Simulation summary

In experiments on ZnCN2 (I-42d), the band gap is 4.32 eV (indirect gap). Calculations on ZnCN2 (I-4m2, No. 119) with HSE06 yield a calculated band gap of 4.34 eV. Calculations on Bi2SnK2 (Ibam, No. 72) with PBE yield a calculated least direct gap of 0.28 eV.